{"compound": "β-tin(II) sulfide", "space_group": "#63", "method": "r2SCAN+rVV10", "density [g/cm³]": 5.25, "energy above competing phases [meV/atom]": 23, "cohesive energy [eV/atom]": 3.77, "measured": "SnS (Pnma): density = 5.08 g/cm³ (288 to 298 K), cohesive energy = 682 kJ/mol, or 3.53 eV per atom (heats of formation)"}
{"compound": "thallium silver cadmium selenide (TlAgCd2Se4)", "space_group": "#8", "system": "(31-3)-oriented surface", "method": "r2SCAN+rVV10", "surface energy [J/m²]": 0.43}
{"compound": "scandium selenide (Sc5Se6)", "space_group": "#12", "system": "(10-1)-oriented surface", "method": "r2SCAN+rVV10", "surface energy [J/m²]": 0.65}
{"compound": "MgGeP2", "space_group": "I-42d", "method": "AMSET without the carriers' screening of phonons (r2SCAN's bands fitted to HSE06's, with spin-orbit coupling)", "mobility of holes at 600 K by AMSET [cm²/(V s)]": 49, "peak power factor with holes at 600 K by AMSET [μW/(cm K²)]": 20.6, "Seebeck coefficient with 10¹⁹ holes per cm³ at 600 K by AMSET [μV/K]": 372, "peak figure of merit with holes at 600 K for an assumed lattice": 0.65, "mobility of holes at 600 K by AMSET along the second-best axis [cm²/(V s)]": 43, "rate at which polar phonons scatter holes in the pure crystal at 600 K [per ps]": 54.0}
{"compound": "ZrTi2Bi intermetallic", "space_group": "#63", "method": "r2SCAN+rVV10", "shear modulus [GPa]": 36, "Young's modulus [GPa]": 97}
{"compound": "neodymium indium telluride (Nd4InTe3)", "space_group": "#139", "method": "r²SCAN", "volume [Å³ per atom]": 32.4}
{"compound": "CuInGeSe4", "space_group": "#82", "method": "r2SCAN+rVV10", "formation energy [eV per atom]": -0.45}
{"compound": "thallium lanthanum sulfide (TlLaS2)", "space_group": "#166", "system": "(0001)-oriented surface", "method": "r2SCAN+rVV10", "surface energy [J/m²]": 0.30}
{"compound": "Fe4GeAs3(101) surface", "space_group": "#6", "method": "r²SCAN", "surface energy [J/m²]": 1.01}
{"compound": "Ga2SbSe4", "space_group": "P4/nnc", "method": "G0W0 from r2SCAN (with r2SCAN's spin-orbit coupling added)", "theoretical least direct gap by G0W0 with spin-orbit coupling [eV]": 2.66, "theoretical excess of the least direct gap over the band gap by G0W0 with spin-orbit coupling [eV]": 0.02}
{"compound": "Hf3GeC2", "space_group": "#194", "method": "G0W0 from r2SCAN", "lifetime of electrons at 2 eV by G0W0 [fs]": 10.4, "inelastic mean free path of electrons at 2 eV by G0W0 [nm]": 5.2, "inelastic mean free path of electrons at 5 eV by G0W0 [nm]": 1.0, "lifetime of holes at 2 eV by G0W0 [fs]": 17.0, "inelastic mean free path of holes at 2 eV by G0W0 [nm]": 6.72}
{"compound": "Zr4CN3", "space_group": "#166", "method": "r²SCAN", "resistivity at 300 K of a square wire 8 nm wide in r2SCAN, with any correction for spin-orbit coupling [μΩ cm]": 26.2, "Drude lifetime of the electrons at 300 K in r2SCAN, with any correction for spin-orbit coupling [fs]": 5.9, "phonon-limited resistivity at 77 K by Ziman's formula in r2SCAN, with any correction for spin-orbit coupling [μΩ cm]": 1.47, "plasma energy in r2SCAN, with any correction for spin-orbit coupling [eV]": 6.98, "rise of the phonon-limited resistivity with temperature at 300 K in r2SCAN, with any correction for spin-orbit coupling [% per K]": 0.437, "ratio of the highest to the lowest resistivity by direction in r2SCAN, with any correction for spin-orbit coupling": 1.29}
{"compound": "Zr2RhCu intermetallic", "space_group": "#225", "system": "(331)-oriented surface", "method": "r2SCAN+rVV10", "surface energy [J/m²]": 1.98}
{"compound": "hafnium oxide (Hf2O)", "space_group": "#58", "system": "(110)-oriented surface", "method": "r²SCAN", "surface energy [J/m²]": 1.99}
{"compound": "zinc titanium oxide (Zn2Ti3O8)", "space_group": "#186", "method": "Boltzmann equation in r2SCAN+U", "share of the lattice thermal conductivity that is tunnelling between modes at 300 K by the Boltzmann equation in r2SCAN+U [%]": 21.69, "ratio of the best direction's lattice thermal conductivity to the worst's at 300 K by the Boltzmann equation in r2SCAN+U": 1.43, "lattice thermal conductivity in its worst direction at 300 K by the Boltzmann equation in r2SCAN+U [W/(m K)]": 3.08, "mean width of the phonons, as a share of their frequency, at 300 K by the Boltzmann equation in r2SCAN+U [%]": 5.09, "mean lattice thermal conductivity in r2SCAN+U at 300 K [W/(m K)]": 4.00}
{"compound": "Mg3ZnS4", "space_group": "P-43m", "method": "Boltzmann equation in r2SCAN+rVV10", "share of the lattice thermal conductivity that is tunnelling between modes at 300 K by the Boltzmann equation in r2SCAN [%]": 1.43, "ratio of the best direction's lattice thermal conductivity to the worst's at 300 K by the Boltzmann equation in r2SCAN": 1.00, "lattice thermal conductivity in its worst direction at 300 K by the Boltzmann equation in r2SCAN [W/(m K)]": 17.44, "mean width of the phonons, as a share of their frequency, at 300 K by the Boltzmann equation in r2SCAN [%]": 0.81, "mean lattice thermal conductivity in r2SCAN with dispersion forces at 300 K [W/(m K)]": 17.44}
{"compound": "strontium vanadium oxide (SrV4O9)", "space_group": "#85", "method": "r2SCAN, with HSE06's ε∞", "static dielectric constant": 7.1}
{"compound": "hexagonal lanthanum oxysulfide", "method": "r²SCAN", "electronic permittivity by r2SCAN": 4.88, "measured": "electronic permittivity = 4.67"}
{"compound": "Sc4SbTe3", "space_group": "#65", "method": "LDA", "repulsion by spin fluctuations μₛ": 0.16}
{"compound": "K2SiAs2", "space_group": "#72", "method": "r²SCAN", "theoretical band gap [eV]": 1.34}
{"compound": "lanthanum bismuth oxide (La3BiO6)", "space_group": "#148", "system": "gap: HSE06, wavelength: 589, thickness: 500", "method": "r²SCAN", "theoretical Kane energy of the transition across the least direct gap [eV]": 0.01}
{"compound": "Sr3GeN3", "space_group": "#148", "method": "Boltzmann equation in r2SCAN", "share of the lattice thermal conductivity that is tunnelling between modes at 300 K by the Boltzmann equation in r2SCAN [%]": 5.21, "ratio of the best direction's lattice thermal conductivity to the worst's at 300 K by the Boltzmann equation in r2SCAN": 1.13, "lattice thermal conductivity in its worst direction at 300 K by the Boltzmann equation in r2SCAN [W/(m K)]": 4.39, "mean width of the phonons, as a share of their frequency, at 300 K by the Boltzmann equation in r2SCAN [%]": 1.98, "mean lattice thermal conductivity in r2SCAN at 300 K [W/(m K)]": 4.76}
{"compound": "calcium hafnium nitride (CaHf3N4)", "space_group": "#166", "system": "spin-orbit: if heavy", "method": "Ziman's formula (on r2SCAN's electron-phonon coupling, with PBEsol's spin-orbit correction)", "rise of the phonon-limited resistivity with temperature at 300 K in r2SCAN, with any correction for spin-orbit coupling [% per K]": 0.410}
{"compound": "indium hafnium oxide (In3HfO6)", "space_group": "#148", "method": "r²SCAN", "formation energy [eV per atom]": -2.20}